hybrid DFT (HSE06) run on BaCa2GaO4F (I4/mcm), -3% biaxial strain in the (001) plane finished: cell length a = 6.458 Å, c-axis lattice parameter = 11.31 Å, ρ_calc = 5.215 g/cm3, avg. NN distance r_NN = 2.116 Å, distance from barium to the closest atom in its first coordination shell = 2.781 Å, d_max from Ba to its first coordination shell = 2.827 Å
HSE06+D3 run on C4H5N3O2 (P1, triclinic), [100] axis strained uniaxially by +1.5% finished: cell length a = 4.072 Å, lattice constant b = 5.686 Å, c-axis lattice parameter = 5.986 Å, ρ_calc = 1.578 g/cm3, avg. NN distance r_NN = 1.169 Å, distance from nitrogen to the closest atom in its first coordination shell = 1.227 Å; vs measured: C4H5N3O2 (P1): a = 3.898, b = 5.723, c = 6.267 Å (single crystal, 104.8 K, single-crystal X-ray diffraction, on the paper's own axes)
DFT (r2SCAN) run on TiMo4Al intermetallic (C2/m, monoclinic) finished: cell length a = 9.824 Å, lattice constant b = 3.173 Å, c-axis lattice parameter = 6.317 Å, ρ_calc = 8.123 g/cm3, avg. NN distance r_NN = 2.654 Å, angle between the a and c axes of the conventional cell = 107.8 deg
hybrid DFT (HSE06) run on potassium lithium uranium oxide (K2Li4UO6) (P-3m1, trigonal) finished: cell length a = 6.038 Å, c-axis lattice parameter = 5.608 Å, ρ_calc = 4.126 g/cm3, avg. NN distance r_NN = 2.169 Å; vs measured: a = 6.193, c = 5.338 Å (diffraction)